Simulation summary

At the PET-OMat-S (machine-learned potential) level, MnN₂O₆ (Pa-3) (uniaxial strain ε = -1% along [111]) shows a ΔE vs. the undeformed cell of 0.178 meV/atom and a longitudinal stress in uniaxial tension (+) or compression (−) of -0.434 GPa. According to DFT-r2SCAN, LiZn2 (P6/mmm) has a calculated Eg of 0.00 eV. At the DFT-PBEsol level, KLiH2S2 (P-4m2) (at 8 GPa) shows a calculated Eg of 2.29 eV. According to SCAN, W₂CrOsO₁₂ (Imm2) has a D(E) averaged from about 0.4 eV below to about 0.4 eV above EF of 0.283 states/eV per atom. At the DFT-PBE level, PtV₂P₂Br₂ (C2/m) shows an atomic volume of 19.0 A^3/atom. At the rev-vdW-DF2 level, Ge2SbGaTe5 (P3m1) (-1.5% biaxial strain in the (0001) plane) shows a unit-cell parameter a of 4.137 Å, a unit-cell parameter c of 16.97 Å, a calculated density of 6.437 g cm⁻³, an average nearest-neighbor distance ⟨dNN⟩ of 2.910 Å, a shortest Te nearest-neighbour distance of 2.765 Å and a longest Te–neighbour distance in the first coordination sphere of 3.168 Å. According to BLYP, fluorite-type purple plague has an atomic volume of 19.3 A^3/atom. Experimentally, it has a volume of 18.00 Å³/atom (diffraction). At the DFT-PBEsol level, CoNiAl (F-43m) shows a formation energy of 0.06 eV per atom. According to DFT-PBEsol, CrMnBi₂ (Pnnm) has a D(E) averaged from about 0.2 eV below to about 0.2 eV above EF of 0.622 states/eV per atom, a spin polarisation of the electronic states near the Fermi level of 21.52 % and a largest atomic spin magnetic moment of 3.327 μB. At the DFT-HSE06 level, GeO2 (P41212) shows a calculated Eg (direct) of 5.464 eV. As measured, GeO2 (rutile, P42/mnm) has a band gap of 4.68 eV (10 K, optical absorption). According to DFT (LDA), CaCu5-type YCu₅ (under biaxial strain of -1% in the (0001) plane) has a ΔE vs. the undeformed cell of 1.888 meV/atom and an average in-plane normal stress (+ tensile, − compressive) of -2.086 GPa. According to DFT-PBEsol, ordered Cd₀.₅Hg₀.₅Te (P3m1) has an elastic stiffness c44 of 11.27 GPa, a Poisson's ratio νH in the Hill approximation of 0.354, a longitudinal acoustic velocity (polycrystalline average) of 2.942 km s⁻¹, a transverse elastic wave velocity in the polycrystal of 1.399 km s⁻¹ and a θD from the mean sound velocity of 143.9 K.